Crystal & Space group & Method & Result & measured \\
\hline
B$_4$C (boron carbide) & Cm & vdW-DF-cx & P-wave velocity 14.0 km s⁻¹; shear wave velocity 8.78 km s⁻¹; θ$_{Debye}$ 1480 K & B4C (R-3m): longitudinal speed of sound = 13.9 km/s (ceramic, density 2.51 g/cm3), transverse speed of sound = 8.75 km/s (ceramic, hot pressed, 97% purity, 99% dense, average of seven samples, ultrasonic pulse-echo); B4C (rhombohedral, R-3m): Debye temperature = 1300 K \\
chalcopyrite cadmium tin arsenide & - & vdW-DF2 & P-wave velocity 3.55 km s⁻¹; shear wave velocity 1.95 km s⁻¹; θ$_{Debye}$ 202 K & transverse speed of sound = 2.06 km/s, Debye temperature = 228 K (chalcopyrite, ceramic, calorimetric, heat capacity) \\
PbTaSe2 & P-6m2 & AM05 & P-wave velocity 3.19 km s⁻¹; shear wave velocity 1.57 km s⁻¹; θ$_{Debye}$ 164 K & Debye temperature = 144 K (single crystal, calorimetric, low-temperature heat capacity) \\
naquite (iron monosilicide) & - & rVV10 & P-wave velocity 7.98 km s⁻¹; shear wave velocity 4.73 km s⁻¹; θ$_{Debye}$ 698 K & Debye temperature = 680 K (B20, from elastic constants) \\
Ba$_6$Ge$_{25}$ clathrate & - & r²SCAN & P-wave velocity 3.72 km s⁻¹; shear wave velocity 2.09 km s⁻¹; θ$_{Debye}$ 236 K & Debye temperature = 240 K (type-IX clathrate, heat capacity) \\
KTaO$_3$ (potassium tantalate) & Pm$\bar{3}$m & MS2 & P-wave velocity 7.42 km s⁻¹; shear wave velocity 4.36 km s⁻¹; θ$_{Debye}$ 612 K & Debye temperature = 594 K (cubic perovskite, from elastic constants, low-temperature limit) \\
monoclinic copper germanium sulfide & - & vdW-DF-cx & P-wave velocity 5.28 km s⁻¹; shear wave velocity 2.72 km s⁻¹; θ$_{Debye}$ 341 K & longitudinal speed of sound = 5.66 km/s (298 K, ultrasonic), Debye temperature = 254 K (300 K) \\
rhombohedral Bi2Se3 & R-3m & revTPSS & P-wave velocity 2.29 km s⁻¹; shear wave velocity 1.40 km s⁻¹; θ$_{Debye}$ 137 K & Debye temperature = 180 K \\
chalcopyrite copper iron sulfide & - & LAK & P-wave velocity 5.31 km s⁻¹; shear wave velocity 2.63 km s⁻¹; θ$_{Debye}$ 327 K & longitudinal speed of sound = 4.72 km/s (tetragonal chalcopyrite, ceramic, 300 K, ultrasonic 5 MHz transducer), transverse speed of sound = 2.536 km/s (tetragonal chalcopyrite, ceramic, 300 K, ultrasonic 5 MHz transducer), Debye temperature = 319 K (tetragonal chalcopyrite, ceramic, 300 K, from elastic constants, derived from ultrasonic sound velocities) \\
chalcopyrite CdSnP2 & I-42d & r²SCAN & P-wave velocity 4.74 km s⁻¹; shear wave velocity 2.57 km s⁻¹; θ$_{Debye}$ 287 K & Debye temperature = 264 K (chalcopyrite) \\
monoclinic cesium dihydrogen phosphate & P2$_1$/m & vdW-DF-cx & P-wave velocity 3.38 km s⁻¹; shear wave velocity 1.83 km s⁻¹; θ$_{Debye}$ 238 K & - \\
cubic cadmium fluoride & - & revPBE+D3 & P-wave velocity 4.59 km s⁻¹; shear wave velocity 2.11 km s⁻¹; θ$_{Debye}$ 288 K & longitudinal speed of sound = 4.838 km/s (fluorite, 295 K, Hill average of single-crystal constants, ultrasonic pulse), transverse speed of sound = 2.274 km/s (fluorite, 295 K, Hill average of single-crystal constants, ultrasonic pulse), Debye temperature = 328 K \\
GaP (gallium phosphide) & - & revTPSS & P-wave velocity 6.05 km s⁻¹; shear wave velocity 3.54 km s⁻¹; θ$_{Debye}$ 424 K & longitudinal speed of sound = 6.32 km/s (298 K), transverse speed of sound = 3.75 km/s, Debye temperature = 456 K (zincblende) \\
zincblende copper(I) iodide & - & PBE+D3 & P-wave velocity 3.34 km s⁻¹; shear wave velocity 1.58 km s⁻¹; θ$_{Debye}$ 175 K & longitudinal speed of sound = 2.797 km/s (zincblende, single crystal, 300 K, Hill average of single-crystal constants, ultrasonic pulse), Debye temperature = 180 K \\
diamond cubic Si & Fd-3m & r²SCAN & P-wave velocity 9.02 km s⁻¹; shear wave velocity 5.45 km s⁻¹; θ$_{Debye}$ 656 K & longitudinal speed of sound = 8433 m/s (diamond structure), transverse speed of sound = 5.4 km/s, Debye temperature = 658 K (diamond, below 4 K) \\
AuIn2 & Fm-3m & AM05 & P-wave velocity 3.06 km s⁻¹; shear wave velocity 1.47 km s⁻¹; θ$_{Debye}$ 172 K & Debye temperature = 187 K \\
orthorhombic neodymium gallate & - & r²SCAN+D4 & P-wave velocity 6.43 km s⁻¹; shear wave velocity 3.48 km s⁻¹; θ$_{Debye}$ 511 K & Debye temperature = 514.2 K (77 K, from elastic constants, ultrasonic elastic constants) \\
marokite (CaMn$_2$O$_4$) & - & optB86b-vdW & P-wave velocity 6.71 km s⁻¹; shear wave velocity 3.89 km s⁻¹; θ$_{Debye}$ 578 K & - \\
hcp Re & P63/mmc & revTPSS & P-wave velocity 5.58 km s⁻¹; shear wave velocity 3.03 km s⁻¹; θ$_{Debye}$ 412 K & longitudinal speed of sound = 5.33 km/s (ultrasonic), transverse speed of sound = 2.89 km/s (ultrasonic), Debye temperature = 430 K (hcp) \\
orpiment (arsenic trisulfide) & - & r²SCAN & P-wave velocity 2.81 km s⁻¹; shear wave velocity 1.63 km s⁻¹; θ$_{Debye}$ 156 K & As2S3 (amorphous): longitudinal speed of sound = 2.6 km/s (298 K), transverse speed of sound = 1.49 km/s (290 K), Debye temperature = 165 K (low-temperature limit) \\
Ni$_2$ZrSn & Fm$\bar{3}$m & r²SCAN+D4 & P-wave velocity 5.18 km s⁻¹; shear wave velocity 2.50 km s⁻¹; θ$_{Debye}$ 334 K & Debye temperature = 318 K (calorimetric, low-temperature specific heat) \\
corundum-type titanium(III) oxide & R$\bar{3}$c & revPBE & P-wave velocity 8.39 km s⁻¹; shear wave velocity 4.37 km s⁻¹; θ$_{Debye}$ 660 K & longitudinal speed of sound = 8.523 km/s (α-Al2O3 type, 300 K, Hill average of single-crystal constants, ultrasonic pulse), transverse speed of sound = 4.543 km/s (α-Al2O3 type, 296 K, Hill average of single-crystal constants, ultrasonic pulse), Debye temperature = 689.6 K (α-Al2O3 type (trigonal), single crystal, 300 K, from elastic constants, from Hill average moduli, ultrasonic pulse) \\
rocksalt europium telluride & Fm$\bar{3}$m & revPBE+D3 & P-wave velocity 3.21 km s⁻¹; shear wave velocity 1.93 km s⁻¹; θ$_{Debye}$ 188 K & Debye temperature = 189 K (single crystal, from elastic constants, from ultrasonic elastic constants at 77.6 K) \\
LaTi$_2$Al$_{20}$ & Fd$\bar{3}$m & r²SCAN & P-wave velocity 7.50 km s⁻¹; θ$_{Debye}$ 583 K & - \\